compound & space group & case & theory & remark & result & experiment \\
\hline
Ni$_{3}$Co$_{2}$Si$_{10}$ & R$\bar{3}$m & - & PET-OMat-S (machine-learned potential) & - & bulk elastic modulus 150 GPa & - \\
HfZrO4 & Pc & - & GW (G₀W₀@PBE) & - & calculated smallest valence-to-conduction band gap at the same k-point 5.797 eV & - \\
Mn$_{4}$CaSr$_{2}$O$_{8}$ & Cmmm & - & PBE+U & - & total magnetic moment per atom 1.18 μB per atom & - \\
Ba2ZrTiO6 & Amm2 & - & PBE & - & softest optical mode frequency at q = 0 (negative if unstable) 81.79 cm⁻¹; relative permittivity ε$_{r}$ (electronic contribution, averaged over directions) 5.078; directionally averaged long-wavelength refractive index 2.253 & - \\
PbSi$_{2}$CGe$_{2}$ & Imm2 & - & PET-OMat-S (machine-learned potential) & doubtful: it relaxed to a cell whose proportions differ from the given one's by over 8% & softest optical mode frequency at q = 0 (negative if unstable) 44.02 cm⁻¹ & - \\
Ni$_{2}$Co$_{3}$Fe$_{5}$ & Cmmm & - & r2SCAN & - & density of electronic states g(E) within roughly 0.2 eV on either side of the Fermi level 0.868 states/eV per atom; spin polarization near the Fermi level -71.87 %; highest spin moment of any atom 2.847 μB & - \\
cubic barium titanium oxide & Pm$\bar{3}$m & +1% isotropic strain within the (001) plane & MACE-MPA-0 (machine-learned potential) & - & volume 13.3 A^3/atom & unstrained BaTiO3 (Pm-3m): volume 12.87 Å³/atom (diffraction) \\
PbCdSeTe & R3m & -1.6% uniaxial strain along [0001] & LDA & - & E$_{strain}$ 1.020 meV atom⁻¹; longitudinal stress in uniaxial tension (+) or compression (−) -0.761 GPa & - \\
WSnO$_{5}$ & Pmn2$_{1}$ & under an applied pressure of 3 GPa & r2SCAN & - & unit-cell parameter a 3.786 Å; b-axis length 3.853 Å; lattice constant c 13.28 Å; mass density 6.561 g/cc; average nearest-neighbour interatomic distance 1.876 Å; smallest first-neighbour distance of tin 1.925 Å & - \\
WSe$_{3}$ (tungsten triselenide) & P6/mmm & - & revPBE & - & density of electronic states g(E) within roughly 0.4 eV on either side of the Fermi level 0.696 states/eV per atom & - \\
CeZr & R-3m & +1% biaxial strain in the (0001) plane & RPBE & - & density of electronic states g(E) within roughly 0.2 eV on either side of the Fermi level 2.304 states/eV per atom; mean magnitude of the group velocity on the Fermi surface 2.755 10⁵ m/s & - \\
CoNi3Al4 & Im-3m & +1% biaxial strain in the (001) plane & PBEsol & - & mass density 6.077 g/cc; average nearest-neighbour interatomic distance 2.478 Å; smallest first-neighbour distance of nickel 2.478 Å; distance from nickel to the furthest atom in its first coordination sphere 2.478 Å; lattice strain Δd/d$_{0}$ of the (001) planes -1.300 % & - \\